Calculated properties

DFT-PBE predicts that Zn(NH$_{2}$)$_{2}$ (I$\bar{4}$2d) has a formation energy of -0.30 eV per atom. In the lab, Zn(NH2)2 (I41/acd) shows a formation enthalpy of -35 kcal/mol, or -0.217 eV/atom (powder).

DFT-r2SCAN gives LiMn$_{3}$Pt$_{2}$Sn$_{3}$ (Imm2) a formation energy of -0.34 eV per atom.

r²SCAN+rVV10 predicts that UNbO$_{4}$(OH)$_{2}$ (Cm) has a formation energy of -2.54 eV per atom.

r²SCAN+rVV10 gives zinc-blende HgSe (F-43m) a formation energy of -0.23 eV per atom. Measurements on it find a formation enthalpy of -57.011 kJ/mol (α, 298 K).

DFT-r2SCAN predicts that BaCoF$_{5}$ (P2$_{1}$) has a formation energy of -3.11 eV per atom.

r²SCAN+rVV10 predicts that LiBO2 (P21/c) (no spin) has a formation energy of -2.56 eV per atom. As measured, LiBO2 (P21/c) has a formation enthalpy of -1032.2 kJ/mol (298.15 K).

DFT-r2SCAN predicts that rhodium orthovanadate (Pnc2) has a formation energy of -1.84 eV per atom.

DFT-PBE gives Pd$_{3}$Sn$_{7}$Sb$_{2}$ (P$\bar{3}$m1) a formation energy of -0.26 eV per atom.

DFT-PBE gives La$_{2}$Al$_{2}$I (P6$_{3}$/mmc) a formation energy of -0.80 eV per atom.

r²SCAN+rVV10 predicts that BiMnO$_{2}$F$_{2}$ (C2/c) has a formation energy of -2.24 eV per atom.

DFT-r2SCAN gives tetragonal Sn$_{2}$Au$_{4}$Sm (I4/mmm) a formation energy of -0.32 eV per atom.

r²SCAN+U predicts that Cs$_{2}$CrI$_{4}$Br (P4/mmm) has a formation energy of -1.19 eV per atom.

DFT-r2SCAN predicts that ScHfB$_{4}$ (P6/mmm) has a formation energy of -1.00 eV per atom.

DFT-PBE gives cubic perovskite EuNbO$_{3}$ a formation energy of -2.77 eV per atom.

DFT-r2SCAN gives rubidium hexafluorobismuthate (Fm$\bar{3}$m) a formation energy of -2.37 eV per atom.

r²SCAN+rVV10 predicts that Lu$_{2}$MgSe$_{4}$ (I$\bar{4}$m2) has a formation energy of -1.83 eV per atom.

DFT-r2SCAN predicts that LuB$_{3}$O$_{6}$ (C2) has a formation energy of -2.91 eV per atom.

DFT-r2SCAN gives NaEuIrH6 (F-43m) a formation energy of -0.64 eV per atom.

DFT-r2SCAN gives TaVCo$_{2}$ (Fm$\bar{3}$m) a formation energy of -0.19 eV per atom.

r²SCAN+rVV10 predicts that ArNiF$_{4}$ (P$\bar{1}$) has a formation energy of -1.32 eV per atom.

DFT-r2SCAN predicts that caesium hexafluoroosmate(V) (F$\bar{4}$3m) has a formation energy of -2.39 eV per atom.

DFT-r2SCAN gives Ba$_{7}$Ru$_{4}$O$_{15}$Br$_{2}$ (R$\bar{3}$m) a formation energy of -2.25 eV per atom.

DFT-r2SCAN gives Ta$_{3}$Ni$_{3}$BeB$_{2}$ (P$\bar{6}$2m) a formation energy of -0.55 eV per atom.

r²SCAN+rVV10 gives Lu$_{5}$Au$_{2}$Te$_{2}$ (Cmce) a formation energy of -1.07 eV per atom.

r²SCAN+rVV10 predicts that SrTi$_{2}$N$_{2}$Br$_{4}$ (P2$_{1}$/m) has a formation energy of -1.81 eV per atom.

DFT-r2SCAN predicts that omeiite (OsAs$_{2}$) has a formation energy of -0.28 eV per atom.

r²SCAN+rVV10 predicts that potassium hexabromorhenate(IV) (I4/m) has a formation energy of -1.18 eV per atom. Experimentally, K2ReBr6 (Fm-3m) has a formation enthalpy of -1036 kJ/mol (solution thermochemistry).

r²SCAN+U gives NiMoO$_{3}$ (P$\bar{1}$) a formation energy of -1.64 eV per atom.

DFT-r2SCAN gives ReCoOs$_{2}$Ir$_{4}$ (P4/nmm) a formation energy of 0.01 eV per atom.

DFT-PBE predicts that LaCuO$_{2}$ (Pnnm) has a formation energy of -2.22 eV per atom.

r²SCAN+rVV10 gives dilead silicate (C2) a formation energy of -2.01 eV per atom. When Pb2SiO4 (phase not stated) is measured, the formation enthalpy is -312.7 kcal/mol (298 K).

DFT-r2SCAN predicts that Na$_{2}$CuO$_{2}$ (Immm) has a formation energy of -1.11 eV per atom.